Simulation summary

We ran optB88-vdW on In3GaTeSe2S in No. 6 and found that its m_e* is 0.30 mₑ.
We ran DFT (PBEsol) on AgAlTe2 in No. 31 and found that its bulk modulus B is 45 GPa.
When ReB2-type RuB2 is calculated with r2SCAN meta-GGA, the a is 2.912 angstrom, the lattice parameter c is 7.246 angstrom, the ρ is 7.660 g/cm³, the mean nearest-neighbour distance is 1.962 angstrom, the shortest Ru nearest-neighbour distance is 2.194 angstrom and the distance from Ru to its farthest first-shell neighbor is 2.206 angstrom. Experimentally, RuB2 (Pmmn) has a density of 7.567 g/cm³ (X-ray).
We ran r2SCAN meta-GGA on TeAsI in No. 186 (remark: doubtful: it includes the strain energy of another functional's geometry) and found that its formation enthalpy is -0.19 eV atom⁻¹.
When Sc3SiTe2 in C2/m is calculated with r2SCAN+SOC, the N(E) within ~0.4 eV of E_F is 0.406 states/eV per atom.
We ran PBEsol+DMFT on Ni6TaSb in Cmmm and found that its maximum long-time d-shell magnetic moment in the paramagnetic phase is 0.059 Bohr magnetons, its instantaneous d-shell moment (maximum over sites) is 1.000 Bohr magnetons and its quasiparticle mass enhancement is 1.304.
We ran DFT (PBEsol) on CoSi2 in No. 123 and found that its total magnetic moment per atom is 0.04 μB/atom.
When InAl2AsP2 in No. 156 is calculated with MS2, the m_e* is 0.34 mₑ.
We ran M06-SX on AgCuHgGeS4 in No. 82 and found that its volume is 21.5 Å3/atom.
When Fe6Al3V2Si in No. 65 is calculated with r2SCAN meta-GGA, the volume is 11.1 Å3/atom.
When ZrTi2Ag3Zn3In3 in Cmm2 is calculated with r2SCAN meta-GGA, the N(E) within ~0.4 eV of E_F is 0.507 states/eV per atom, the Hill-averaged shear modulus G_H is 41.20 GPa, the Hill Young's modulus E_H is 108.8 GPa, the maximum zone-centre phonon frequency ω_max of the modelled cell is 232.4 cm-1, the TiAgZnIn–ZrAgZnIn mixing energy (P4mm endmembers as reference) is 3.421 meV/atom and the ν_H is 0.320.
When Sc2O in No. 70 is calculated with HSE06 hybrid DFT, the N(E) within ~0.4 eV of E_F is 0.381 states/eV per atom.
When Be5CdTe6 in P31m is calculated with r2SCAN meta-GGA, the volume is 24.4 Å3/atom.
We ran vdW-DF on NaK2I3 in P-3m1 and found that its formation enthalpy is -1.86 eV atom⁻¹.
When Ba4SrN2S2 in No. 12 is calculated with r2SCAN+SOC, the volume is 29.0 Å3/atom.
When SrLa2Ga3 in No. 123 is calculated with DFT (PBEsol), the N(E) within ~0.2 eV of E_F is 0.717 states/eV per atom, the Hill-averaged shear modulus G_H is 25.99 GPa, the Hill Young's modulus E_H is 65.97 GPa, the C11 is 67.84 GPa, the C12 is 34.89 GPa and the C13 is 39.04 GPa.
We ran DFT-LDA on Ag2CdSiSe2Te2 in No. 5 (remark: doubtful: the gap is so narrow that the bands may be inverted) and found that its hole eff. mass (directional harmonic avg.) is 0.264 mₑ.
We ran HSE06 hybrid DFT on CaMgZn2Al in No. 119 (-1.5% isotropic strain within the (001) plane) and found that its computed band-gap energy is 0.00 eV.
When LT-TiPtGe (+2% [001] uniaxial strain, lateral dimensions fixed) is calculated with WC, the softest optical mode frequency at q = 0 (negative if unstable) is 189.7 cm-1.
We ran rev-vdW-DF2 on TiNbMoSi in No. 99 and found that its N(E) within ~0.2 eV of E_F is 0.799 states/eV per atom and its average Fermi velocity is 3.309 10⁵ m/s.
We ran PET-OMat-S (machine-learned potential) on MgAlPSe in R3m and found that its Hill-averaged shear modulus G_H is 29.07 GPa, its Hill Young's modulus E_H is 75.13 GPa, its C11 is 106.5 GPa, its C12 is 38.89 GPa, its C13 is 33.21 GPa and its C33 is 119.3 GPa.
When Mo4InC2As in No. 187 is calculated with DFT (PBEsol), the bulk modulus B is 204 GPa.
We ran HSE06+D3(BJ) on CdI2-type SnSe2 (1 GPa) and found that its computed smallest valence-to-conduction band gap at the same k-point is 1.835 eV. Measurements on SnSe2 (P-3m1) at ambient pressure find a smallest direct gap of 1.62 eV (optical measurement).
We ran revM11 on Cu2HgSiSSe3 in No. 8 and found that its computed band-gap energy is 5.52 eV.